First-principles data

At the GW (G₀W₀@LDA) level, ordered In0.5Al0.5P0.5Sb0.5 (Pmm2, orthorhombic) ([001] axis strained uniaxially by -2%) shows a calculated smallest direct gap of 0.595 eV.
According to GGA-PBEsol, Zr8C3N5 (C2/m) (C2/m order with 54% unlike pairs) has a density of 7.138 g/cm³, a mean distance to the nearest neighbour of 2.290 Å, a lattice constant a of 10.79 Å, a lattice constant b of 3.253 Å, a lattice constant c of 11.26 Å and a β of the conventional cell of 100.2 °.
At the GGA-PBEsol level, a sheet of W3S4Se2 (remark: doubtful) shows an electron affinity of 3.4 eV.
At the GGA-PBEsol level, Eu2AgCuP2 (P-6m2, hexagonal) shows a volume of 20 Å³ per atom.
At the CHGNet 0.3.0 (machine-learned potential) level, CdHgSe2 (P-4m2) shows a volume of 30 Å³ per atom.
According to r2SCAN meta-GGA, MgScS2I (I-4m2, tetragonal) ((001)-plane biaxial strain: +1.5%) has a calculated band gap of 2.4 eV.
According to PBE+U, Ba2RuFeO6 (P-3m1, trigonal) has a magnetic moment of 0.2 μB per atom.
According to GGA-PBE, WMoN (R3m, rhombohedral) has a volume of 12 Å³ per atom.
According to GGA-PBE, InHgO (Pmmm, orthorhombic) (15 GPa) has a calculated band gap of 0.0 eV.
At the PBE+D3(BJ) level, Sb2SSeI2 (Pmn2_1, orthorhombic) ((001)-plane biaxial strain: -1%) shows a volume of 29 Å³ per atom.
At the GGA-PBEsol level, RuCo3Ni (R3m) (on the lattice of FeCo3Ni) shows a density of states within about 0.2 eV of the Fermi level of 1.202 states/eV per atom, a spin polarisation near the Fermi level of -35.12 % and a largest spin moment on one atom of 1.598 μB.
According to PBE+D3(BJ), PbSiCl6 (P312, trigonal) (+2.25% shear, axes [11-20] and [0001]) has a mean distance to the nearest neighbour of 2.319 Å, a shortest distance from Pb to its first shell of neighbours of 2.883 Å and a longest distance from Pb to its first shell of neighbours of 2.888 Å.
According to GGA-PBE, a nanosheet of SnSeTe has a density of states within about 0.2 eV of the Fermi level of 0.390 states/eV per atom.
According to GGA-PBEsol, ordered Sn0.5Si0.5O2 (R-3m, rhombohedral) (4 GPa) (remark: doubtful) has a hole mass (harmonic mean over directions) of 3.675 m_e.
According to WC, rhombohedral NaNbO3 (R3c, rhombohedral) ((0001)-plane biaxial strain: +1.6%) has an energy relative to the unstrained cell of 4.468 meV/atom and a mean in-plane stress, positive in tension of 3.636 GPa.
Experimentally, unstrained ZnS (F-43m) has a volume of 19.78 Å³/atom (diffraction). According to Stillinger-Weber (force field), zinc-blende ZnS (F-43m) (-1% biaxial strain in the (111) plane) has a volume of 20 Å³ per atom.
According to PBE+D3(BJ), ordered MoS0.5Se1.5 (P3m1, trigonal) has a calculated smallest direct gap of 0.918 eV.
At the GGA-PBEsol level, a nanosheet of NbSe2 (in-plane εxx = εyy = +1.2%) (remark: without LO-TO splitting) shows a highest zone-center phonon of 282 cm⁻¹.
At the r2SCAN meta-GGA level, a sheet of GeSSe shows a calculated smallest direct gap of 1.017 eV.
In the lab, ZnTe (F-43m) shows a band gap of 2.26 eV (bulk). At the PBE0@PBE level, ZnTe shows a calculated band gap of 2.8 eV.
When ZnGeN2 (orthorhombic, Pna21) is measured, the band gap is 3.3 eV. According to HSE06@PBE, ZnGeN2 (R-3m, rhombohedral) has a calculated smallest direct gap of 2.200 eV.
According to r2SCAN meta-GGA, LiPSe2 (Cc, monoclinic) (remark: doubtful: it includes the strain energy of another functional's geometry) has a formation energy of -0.6 eV per atom.
According to GGA-PBEsol, corundum-type In2O3 (R-3c, rhombohedral) ([0001] axis strained uniaxially by -3%) has a mean transverse strain of 0.800 %.
At the DFT-LDA level, Ba2TiSnO6 (I4/mmm) (on the lattice of Sr2TiSnO6) (remark: without LO-TO splitting) shows a highest zone-center phonon of 855 cm⁻¹.